Measurements on SnSe (Pnma) find a bulk modulus of 31.1 GPa (alpha-SnSe, GeS type, orthorhombic Pnma, synchrotron powder XRD in DAC). When α-SnSe (Pnma) is calculated with r²SCAN0, Reuss's bound, as under hydrostatic pressure, the bulk elastic modulus is 21 GPa. Measurements on Ca3Fe2Si3O12 (Ia-3d) find a bulk modulus of 157 GPa (andradite, garnet, single crystal, 298 K, adiabatic, 96 mol% andradite). When Ca3Fe2Si3O12 (Ia-3d) is calculated with vdW-DF-cx, the bulk elastic modulus is 146 GPa. When CaF2 (Fm-3m) is measured, the bulk modulus is 86 GPa (from single-crystal elastic constants). When α-calcium fluoride is calculated with SCAN, the bulk elastic modulus is 93 GPa. Measurements on LaGaO3 (Pnma) find a bulk modulus of 165 GPa (second-order Birch-Murnaghan fit to published V-P data). When orthorhombic lanthanum gallate (Pnma, orthorhombic) is calculated with PET-OMat, Reuss's bound at 300 K, on a structure that the potential relaxed and DFT didn't, the bulk elastic modulus is 146 GPa. Experimentally, Gd (P63/mmc) has a bulk modulus of 37.9 GPa (hexagonal). We ran PBE+D3 on alpha-gadolinium and found that its bulk elastic modulus is 37 GPa. When zirconium nickel tin half-Heusler is calculated with vdW-DF-cx, the bulk elastic modulus is 133 GPa. In experiments on EuTe (Fm-3m), the bulk modulus is 35.7 GPa (77.6 K). When rock-salt europium telluride is calculated with r²SCAN+D3, the bulk elastic modulus is 37 GPa. Experiment gives YAl2 (Fd-3m) a bulk modulus of 80 GPa. We ran r²SCAN, Reuss's bound at 300 K on C15 yttrium dialuminide and found that its bulk elastic modulus is 82 GPa. As measured, Mg1.75SiH0.5O4 (alloy, wadsleyite, Imma) has a bulk modulus of 153 GPa (single crystal, hydrous; K0' fixed at 4, single-crystal X-ray diffraction). We ran optB88-vdW on Mg$_7$Si$_4$O$_{14}$(OH)$_2$ (C2, monoclinic) and found that its bulk elastic modulus is 139 GPa. In experiments on MgCr2O4 (Cmcm), the bulk modulus is 185.4 GPa (with its pressure derivative fixed at 4, by x-ray diffraction under pressure). When MgCr2O4 (Cmcm) is calculated with vdW-DF-cx, the bulk elastic modulus is 195 GPa. Experiment gives CdF2 (Fm-3m) a bulk modulus of 105.4 GPa (fluorite, 295 K, adiabatic, ultrasonic pulse). We ran PET-OMat, Reuss's bound at 300 K, on a structure that the potential relaxed and DFT didn't on fluorite cadmium fluoride and found that its bulk elastic modulus is 85 GPa. In experiments on CdSiP2 (I-42d), the bulk modulus is 97 GPa (chalcopyrite). When chalcopyrite cadmium silicon phosphide is calculated with PBE+D3, the bulk elastic modulus is 82 GPa. Experiment gives GaN (P63mc) a bulk modulus of 188 GPa (hexagonal). We ran LAK on hexagonal gallium nitride and found that its bulk elastic modulus is 182 GPa. As measured, K2Mg(CO3)2 (R-3m) has a bulk modulus of 57 GPa (single crystal, synchrotron single-crystal XRD in a diamond-anvil cell). We ran PET-OMat, Reuss's bound at 300 K, on a structure that the potential relaxed and DFT didn't on K2Mg(CO3)2 (R-3m) and found that its bulk elastic modulus is 31 GPa. As measured, InAs (F-43m) has a bulk modulus of 60 GPa (zincblende). When zinc-blende indium arsenide is calculated with vdW-DF-cx, the bulk elastic modulus is 54 GPa. Experimentally, YNi2B2C (I4/mmm) has a bulk modulus of 200 GPa (298 K, compression under pressure). We ran B3LYP on yttrium nickel borocarbide (I4/mmm, tetragonal) and found that its bulk elastic modulus is 177 GPa. When cadmium antimonide (Pbca, orthorhombic) is calculated with revPBE, the bulk elastic modulus is 35 GPa. When SnS2 (P-3m1) is measured, the bulk modulus is 27.9 GPa. When 2H-tin disulfide (P$\bar{3}$m1, trigonal) is calculated with HSEsol, Reuss's bound, as under hydrostatic pressure, the bulk elastic modulus is 9 GPa. We ran AM05 on α-PbAlO(BO$_3$) and found that its bulk elastic modulus is 74 GPa. Experiment gives PbCrO4 (P21/c) a bulk modulus of 57 GPa (powder, 295 K, X-ray diffraction in a diamond cell). We ran PBE+D3 on PbCrO4 (P21/c) (remark: D3 may have made this false) and found that its bulk elastic modulus is 42 GPa. In the lab, ZrFe2 (Fd-3m) shows a bulk modulus of 148.2 GPa (C15 Laves, polycrystal, corrected for porosity, ultrasonic pulse-echo). We ran r²SCAN, Reuss's bound at 300 K on C15 ZrFe$_2$ and found that its bulk elastic modulus is 132 GPa. Experimentally, Li2O (Fm-3m) has a bulk modulus of 75 GPa (antifluorite (alpha), powder XRD under pressure). When antifluorite lithium oxide is calculated with rVV10, the bulk elastic modulus is 82 GPa. In experiments on MoSi2 (I4/mmm), the bulk modulus is 191.8 GPa (tetragonal, sample density 5.991 g/cm3, about 96% dense). We ran BLYP on alpha-molybdenum disilicide and found that its bulk elastic modulus is 170 GPa. Experiment gives Bi2Te3 (R-3m) a bulk modulus of 32.5 GPa (alpha, rhombohedral tetradymite). When rhombohedral bismuth telluride (R$\bar{3}$m, rhombohedral) is calculated with r²SCAN+D4, Reuss's bound, as under hydrostatic pressure, the bulk elastic modulus is 24 GPa.